DFT results

rocksalt HfN was studied in DFT (PBEsol), where its ρ equals 13.97 g/cm3, its length of lattice vector a equals 4.507 Å and its mean Hf-site bond distance (CN = 6) equals 2.253 Å. Experiment gives HfN (Fm-3m) a density of 13.8 g/cm³ (cubic, 298 K) and a = 4.52 Å (fcc).
Within DFT (PBEsol), cubic GaSb (under uniaxial strain of +0.8% in the [001] direction) is found to have a ρ of 5.554 g/cm3, a ⟨dNN⟩ of 2.649 Å, a shortest Ga–neighbor distance in the first coordination shell of 2.649 Å, a d_max from Ga to its first coordination shell of 2.649 Å and a mean transverse normal strain of -0.235 %. Experimentally, unstrained GaSb (F-43m) has a density of 5.613 g/cm³ (300 K).
A15 V₃Ge [Pm3̄n] (-4.5% biaxial strain parallel to (001), zero out-of-plane strain) was studied in r2SCAN meta-GGA, where its DOS near EF (about ±0.2 eV) equals 1.093 states/eV per atom, its energy difference ΔE with respect to the unstrained lattice equals 83.17 meV atom⁻¹ and its ⟨σ∥⟩ (tension positive) equals -25.06 GPa.
Within r2SCAN meta-GGA, cubic ZrIr₄In [F4̄3m] is found to have a DOS near EF (about ±0.2 eV) of 0.706 states/eV per atom.
orthorhombic TiMoSi₄ [Amm2] was studied in DFT (PBEsol), where its ΔEf equals -0.4 eV atom⁻¹.
Within PBE+D3(BJ), hexagonal BiNbSe₄ [P6̄m2] is found to have a cell volume per atom of 24 Å³/atom.
hexagonal YFe₅ [P6/mmm] (-3% biaxial strain parallel to (0001), zero out-of-plane strain) was studied in DFT (PBEsol) (remark: doubtful), where its energy difference ΔE with respect to the unstrained lattice equals 28.67 meV atom⁻¹.
fluorite-type SnO₂ was studied in r2SCAN meta-GGA, where its cell volume per atom equals 11 Å³/atom. Measurements on SnO2 (P42/mnm) find a volume of 11.97 Å³/atom (diffraction).
Within PBE+D3, wurtzite MgTe is found to have a static dielectric constant ε0 of 8. When it is measured, the static permittivity is 6.1 (β, wurtzite).
orthorhombic Pb₂ZrTiO₆ [Pmm2] was studied in HSE06 hybrid DFT, where its calculated energy band gap equals 3.7 eV.
Within HSE06 hybrid DFT, monoclinic Al₂S₃ [Cc] (using the Ga₂S₃ cell parameters) is found to have a calculated min. direct gap of 4.060 eV. When unstrained Al2S3 (α, P61) is measured, the band gap is 4.1 eV (300 K).
Within PET-OMat-S (machine-learned potential), MgCdWGeO6 [R3] is found to have a single-crystal elastic constant C44 of 44.68 GPa, an isotropic Poisson ratio (VRH) of 0.317, a longitudinal wave speed cL in a polycrystal of 5.063 km s⁻¹, a S-wave velocity of the polycrystalline material of 2.622 km s⁻¹ and a Debye temperature from elastic constants of 372.0 K.